Calculations on M'-LuTaO₄ (P2/c) with PET-MAD-S 1.6 (machine-learned potential) yield a cell volume per atom of 11.8 A^3/atom. Experimentally, it has a volume of 11.92 Å³/atom (diffraction).
Calculations on wurtzite ZnTe (P63mc) (+3% biaxial strain in the (11-20) plane, other dimensions held) with PBEsol yield a computed bandgap of 0.91 eV. Experimentally, ZnTe (P63mc) has a band gap of 2.3 eV (nanostructure, micro-photoluminescence of single nanowires at room temperature).
Calculations on anticotunnite Li₂O (at 8 gigapascals) with LAK yield a hole effective mass mh* harmonically averaged over directions of 1.571 m₀.
Calculations on SrMg₂Hg₆ (Immm) (biaxial ε∥ = +1.2%, (001) plane) with PET-OMAD-S (machine-learned potential) (remark: doubtful: it relaxed to a cell whose proportions differ from the given one's by over 8%) yield a cell volume per atom of 23.9 A^3/atom.
Calculations on CrAu₂ (Pnma) (at 6 gigapascals) with PBEsol yield a maximum first-shell bond length around gold of 2.855 Å and a volume change of -3.558 %.
Calculations on BaSe (P6₃mc) with r2SCAN yield a ρ_calc of 4.154 g cm⁻³, an average distance from each atom to its closest neighbor of 3.190 Å, an a-axis lattice constant of 5.526 Å, a c-axis length of 13.08 Å and a mean first-shell distance ⟨R⟩ for the Se site of 3.214 Å. In the lab, BaSe (cubic, Fm-3m) shows a density of 5.02 g/cm³ (298 K).
Calculations on MgVBr6 (R-3) with MACE-MPA-0 (machine-learned potential) yield a cell volume per atom of 27.4 A^3/atom.
With r2SCAN, we obtain for layered perovskite Sr2MoO4 (I4/mmm) (+1% uniaxial strain along [001]) a mean transverse normal strain of -0.203 %.
Calculations on Ba3CaRu2O9 (P-3m1) with LDA (remark: doubtful: it includes the strain energy of another functional's geometry) yield a formation energy of -2.45 eV/atom.
Calculations on CdZn₃Se₂Te₂ (Pmm2) with r2SCANh yield a computed bandgap of 1.84 eV.
With HSE06, we obtain for Cd₄MgBeSe₄Te₂ (Pmm2) (at 3 gigapascals) a computed bandgap of 1.78 eV.
Calculations on LiS (P63/mmc) with HSE06 yield a computed bandgap of 2.18 eV.
Calculations on Ruddlesden–Popper Sr3V2O7 (I4/mmm) (at 3 GPa) with r2SCAN yield an electronic density of states near the Fermi level (within about 0.4 eV) of 0.329 states/eV per atom, a spin polarization near EF of 90.34 % and a largest on-site spin moment of 1.002 Bohr magnetons.
Calculations on EuMg₅ (Cmmm) with HSE12s (remark: not the ground state) yield a computed bandgap of 0.00 eV.
Calculations on CaCO₃ (Pmmn) (in the unit cell of SrCO₃) with r2SCAN (remark: doubtful) yield a hole effective mass mh* harmonically averaged over directions of 1.837 m₀.
With PET-OMAD-S (machine-learned potential), we obtain for Mg3Pb3Cu4In4 (Cm) (Cm order with 38% unlike pairs) a total energy minus that of the C2/m configuration in which 100% of pairs are unlike of 8.266 meV/atom.
Calculations on ZrAu8 (I4/mmm) with TM yield an electronic density of states near the Fermi level (within about 0.2 eV) of 0.544 states/eV per atom.
Calculations on Cs₂PbSi (Cmcm) with PBEsol yield a ρ_calc of 5.043 g cm⁻³, an average distance from each atom to its closest neighbor of 3.204 Å, an a-axis lattice constant of 11.32 Å, a lattice parameter b of 8.110 Å, a c-axis length of 7.189 Å and a mean distance between the lead site and the 2 closest atoms of 2.666 Å.
With HSE06, we obtain for Li2CuSbS4 (Pc) (+2% biaxial strain in the (001) plane) an energy at which optical absorption first reaches 10 per micrometre of 2.413 eV, a R(589 nm) of 23.03 %, an optical constant n at 589 nm of 2.845, an imaginary part of the refractive index at 589 nm of 0.026, an optical constant n at 193 nm of 2.585 and an imaginary part of the refractive index at 193 nm of 0.653.
With r2SCAN, we obtain for TaCu₂ (Immm) (in the unit cell of VCu₂) a computed bandgap of 0.00 eV.
With r2SCAN, we obtain for NaAg3HfTe4 (P-43m) a bulk modulus B of 29 GPa.
Calculations on Co₄P₄Se₃S (R3) (in the unit cell of Rh₄P₄Se₃S) with HSEsol yield a computed minimum vertical band gap of 1.952 eV.
With PBEsol, we obtain for Cd₅BeSe₄Te₂ (P3m1) a C44 of 12.26 GPa, a VRH Poisson's ratio of 0.391, a longitudinal sound velocity vl (polycrystalline) of 3.392 km/s, a transverse sound velocity vt of the polycrystalline aggregate of 1.438 km/s and a Debye characteristic temperature from elastic data of 158.8 K.
With PBEsol, we obtain for KScS₂ (P6₃/mmc) an effective mass of electrons of 0.67 m₀.
Calculations on ordered W₁.₅Mo₁.₅Pt (P4̄m2) with LAK yield an electronic density of states near the Fermi level (within about 0.2 eV) of 0.693 states/eV per atom.
Calculations on H₈N₂ClF (F4̄3m) (at 7.5 gigapascals) with r2SCAN yield a computed bandgap of 7.14 eV.
With SevenNet-0 (machine-learned potential), we obtain for RuPt₆Ni (P4/mmm) (remark: without LO-TO splitting) a maximum zone-center phonon frequency (no LO-TO splitting) of 177 cm⁻¹.
With HSE06, we obtain for Co₃N (P6₃22) (under biaxial strain of -1.5% in the (112̄0) plane, other dimensions fixed) a computed bandgap of 0.00 eV.
With HSE06, we obtain for BaBe₂NiB₂O₆F₂ (P3̄) a net magnetization of 0.14 μB/atom.
Calculations on W₂CoAl₃ (R3̄m) (biaxial ε∥ = +3%, (0001) plane) with HSE06 yield an electronic density of states near the Fermi level (within about 0.2 eV) of 0.155 states/eV per atom.
With r2SCAN+rVV10, we obtain for GeSe (I4/mmm) a cell volume per atom of 23.9 A^3/atom. When GeSe (Pnma) is measured, the volume is 22.57 Å³/atom (diffraction).
Calculations on Ba4CuAgSc2O8 (I4/mmm) with r2SCAN yield a cell volume per atom of 19.1 A^3/atom.